| Crystal | Space group | System | experimental value | Functional | Result |
|---|---|---|---|---|---|
| hexagonal DyH3O3 | P63/m | - | - | MACE-MPA-0 (machine-learned potential) | enthalpy of formation -2.12 eV per atom |
| Be₂Ge | Fm-3m | +0.75% biaxial strain in the (110) plane | - | PBEsol | density of states N(E) averaged over approximately EF ± 0.2 eV 0.088 states/eV per atom; E_strained − E_unstrained 0.859 meV atom⁻¹; ⟨σ∥⟩ (tension positive) 1.561 GPa |
| CuTaS₃ | Pnma | -1% biaxial strain in the (001) plane | unstrained CuTaS3 (Pnma): volume 19.80 Å³/atom (diffraction) | SevenNet-0 (machine-learned potential) | average volume per atom 20.0 Å3/atom |
| alpha-cristobalite SiO2 | P41212 | - | shear modulus 39.1 GPa (α-cristobalite, 298 K, Voigt-Reuss-Hill average), Young's modulus 65 GPa (low cristobalite, 296 K), C11 59.4 GPa (single crystal, Brillouin scattering), C12 3.8 GPa (single crystal, Brillouin scattering), C13 -4.4 GPa (Brillouin scattering), C33 42.4 GPa (single crystal, Brillouin scattering) | non-SCC DFTB (tight binding) | Voigt–Reuss–Hill shear modulus 43.00 GPa; Young's modulus E in the Hill approximation 67.88 GPa; single-crystal elastic constant C11 72.98 GPa; single-crystal elastic constant C12 1.89 GPa; single-crystal elastic constant C13 -8.88 GPa; single-crystal elastic constant C33 39.41 GPa |
| Si₄GeC₃ | Cm | - | - | revPBE | density of states N(E) averaged over approximately EF ± 0.2 eV 0.133 states/eV per atom |
| ZrN | P6₃/mmc | -1% biaxial strain in the (11-20) plane | - | PET-MAD-S 1.6 (machine-learned potential) | frequency of the lowest Γ-point optical mode (negative values denote imaginary frequencies) 173.3 cm^-1 |
| Hf₃Nb₂Mo₃N₈ | Pm | -1.5% uniaxial strain along [100] | - | PBEsol | density of states N(E) averaged over approximately EF ± 0.4 eV 0.370 states/eV per atom; E_strained − E_unstrained 2.995 meV atom⁻¹; tension-positive uniaxial stress -5.917 GPa |
| ScInN₂ | Fd-3m | - | - | LDA | conduction-band effective mass 0.29 m_e |